DFT (r2SCAN) gives C5F12Sr6V5 [P-4m2] a density of 4.52 g/cc, a ΔE vs. competing phases of 94 meV/atom, a cohesive energy of 5.80 eV atom⁻¹ and a density of states at the Fermi level of 0.18 per eV per atom.

DFT (r2SCAN) predicts that Ga3INa4O12Ti3 [P-43n] has an average volume per atom of 18.3 A^3/atom.

HSEsol predicts that ordered Hg0.5Zn0.5SiAs2 [Pc] has a net magnetic moment μ of 0.00 μ_B/atom.

DFT (r2SCAN) gives the B2Be6S (031) surface [Immm] an E_vac − E_F of 3.54 eV.

DFT (r2SCAN) gives AlBr5SeTeY2 [C2] an E_f of -1.77 eV atom⁻¹.

DFT (r2SCAN) predicts that Be3Br4HgI4 [Cc] has a net magnetic moment μ of 0.00 μ_B/atom.

r²SCAN, at 300 K with vibrations gives AlB2-type vanadium diboride a r2SCAN volume at room temperature including vibrational effects of 7.85 A^3/atom. When it is measured, the volume is 7.82 Å³/atom (diffraction).

r²SCAN+rVV10 gives Cu2LiTaTe4 [P-42m] (temperature: 300) a max. principal κ_L (300 K, BTE, r2SCAN) of 6.05 W/m-K, a directionally averaged lattice thermal conductivity κ_l at room temperature for a monoisotopic composition (Peierls–Boltzmann equation, r2SCAN) of 5.17 W/m-K, a τ_4ph⁻¹/τ_tot⁻¹ for heat-carrying modes (r2SCAN-BTE, T = 300 K) of 16.9 %, a phonon MFP at 50% of cumulative κ_L at room temperature from the Boltzmann transport equation with r2SCAN of 124.2 nm, a lattice contribution to the thermal conductivity along a at room temperature (Boltzmann transport, r2SCAN functional) of 6.05 W/m-K and a r2SCAN lattice thermal conductivity κ_L in the b direction at room temperature from the phonon Boltzmann equation of 6.05 W/m-K.